At the DFT (LDA) level, RuCu3Al8 (C222) (-1% biaxial strain in the (010) plane) shows a lattice constant a of 4.827 Å, a lattice constant b of 8.466 Å, a lattice constant c of 8.394 Å, a density of 4.915 g/cm³, a mean distance to the nearest neighbour of 2.490 Å and a shortest distance from Ru to its first shell of neighbours of 2.413 Å.

At the WC level, wurtzite AlN (P63mc) shows a calculated band gap of 4.11 eV. In experiments on AlN (P63mc), the band gap is 6.0 eV (direct).

At the PBE+D3(BJ) level, W4S7Te (P3m1) (+3% uniaxial strain along [11-20], other dimensions held) (remark: doubtful: the gap is so narrow that the bands may be crossed or inverted) shows a calculated smallest direct gap of 0.797 eV.

At the DFT (r2SCAN) level, cubic perovskite CsCdF3 (Pm-3m) shows a volume of 18.1 Å³ per atom.

At the DFT-PBE level, ordered HgS₀.₅Se₀.₅ (No. 115) (same cell size and shape as Cd₂SSe) shows a bulk modulus of 55 GPa.

According to DFT (r2SCAN), WMo2N3 (Cmc21) has a lattice constant a of 2.844 Å, a lattice constant b of 14.81 Å, a lattice constant c of 5.720 Å, a density of 11.51 g/cm³, a mean distance to the nearest neighbour of 2.166 Å and a shortest distance from Mo to its first shell of neighbours of 2.172 Å.

According to DFT-PBEsol, LaYAl₂O₆ (No. 155) (biaxially strained by +2.4% in the (0001) plane) has an energy relative to the unstrained cell of 16.25 meV/atom and a mean in-plane stress, positive in tension of 10.33 GPa.

According to DFT-PBEsol, an isolated sheet of cadmium chloride has a lowest optical phonon at the zone centre (negative if imaginary) of 125.1 cm⁻¹.

At the hybrid DFT (HSE06) level, ordered Ca₀.₅Sr₀.₅O₂ (No. 97) shows a calculated band gap of 4.62 eV.

According to LDA (VWN), molybdenum mononitride (No. 139) has a density of states within about 0.2 eV of the Fermi level of 0.466 states/eV per atom and a mean Fermi velocity of 4.765 10⁵ m/s.

At the DFT (LDA) level, Mn₂P₂S₃Se₃ (No. 146) (biaxially strained by +1% in the (0001) plane) shows a largest spin moment on one atom of 4.045 μB. Measurements on unstrained MnPS1.5Se1.5 (alloy, layered rhombohedral, MnPSe3 type, R-3) find an ordered moment of 4.37 μB (for Mn, 15 K, neutron magnetic PDF).

At the DFT-PBE level, TiMoN₂ (No. 187) (biaxially strained by -2% in the (101̄0) plane) shows a density of states within about 0.2 eV of the Fermi level of 0.372 states/eV per atom, a mean Fermi velocity of 2.176 10⁵ m/s, an energy relative to the unstrained cell of 18.02 meV/atom and a mean in-plane stress, positive in tension of -14.81 GPa.

At the DFT-PBEsol level, Al₂NP (No. 156) (biaxially strained by -0.5% in the (0001) plane) shows an energy relative to the unstrained cell of 0.588 meV/atom and a mean in-plane stress, positive in tension of -1.170 GPa.

According to DFT-PBE, M'-YTaO4 (P2/c) (+6.75% shear strain between [010] and [100]) has a mean distance to the nearest neighbour of 1.988 Å, a shortest distance from Ta to its first shell of neighbours of 1.880 Å and a longest distance from Ta to its first shell of neighbours of 2.298 Å.

At the rev-vdW-DF2 level, iron(II) selenide (No. 67) (uniaxially strained by +1.5% along [010]) shows a density of states within about 0.4 eV of the Fermi level of 0.648 states/eV per atom, a largest spin moment on one atom of 1.403 μB, an energy relative to the unstrained cell of 1.581 meV/atom and a uniaxial stress, positive in tension of 1.833 GPa.

According to DFT-PBE, BeZnO₂ (No. 156) has a formation energy of -1.93 eV per atom.

According to DFT-PBE, thallium monoselenide (No. 140) (remark: without LO-TO splitting) has a highest zone-center phonon frequency of 183 cm⁻¹.

At the rSCAN level, MnVO₄ (No. 14) (biaxially strained by +2.4% in the (010) plane) shows a density of states within about 0.4 eV of the Fermi level of 0.230 states/eV per atom, a spin polarisation near the Fermi level of 99.29 % and a largest spin moment on one atom of 3.235 μB.

At the DFT-PBEsol level, Pb3Ge2Se5 (R-3m) shows a lattice constant a of 4.143 Å, a lattice constant c of 51.36 Å, a density of 7.579 g/cm³, a mean distance to the nearest neighbour of 2.903 Å, a shortest distance from Se to its first shell of neighbours of 2.823 Å and a longest distance from Se to its first shell of neighbours of 3.030 Å.

According to BLYP, Sc₂PBr₃ (No. 123) has an elastic constant C33 of 145.4 GPa, an elastic constant C44 of 16.52 GPa, a Poisson's ratio (Hill average) of 0.259, a longitudinal speed of sound in a polycrystal of 4.910 km/s, a transverse speed of sound in a polycrystal of 2.802 km/s and an elastic Debye temperature of 310.1 K.

At the AM05 level, 312 MAX phase Ti₃C₂Ge shows a density of states within about 0.4 eV of the Fermi level of 0.305 states/eV per atom.

At the DFT-PBEsol level, LiLaTa₂O₇ (No. 119) shows a volume of 13.4 Å³ per atom.

According to DFT (r2SCAN), CsHgIBr₂ (No. 123) has a volume of 38.0 Å³ per atom.

According to DFT (LDA), 3R-tantalum diselenide (No. 160) (R3m (form 1) before relaxation) (remark: doubtful: it includes the strain energy of another functional's geometry) has an energy relative to the trigonal prismatic (2H) structure of -5.63 meV/atom.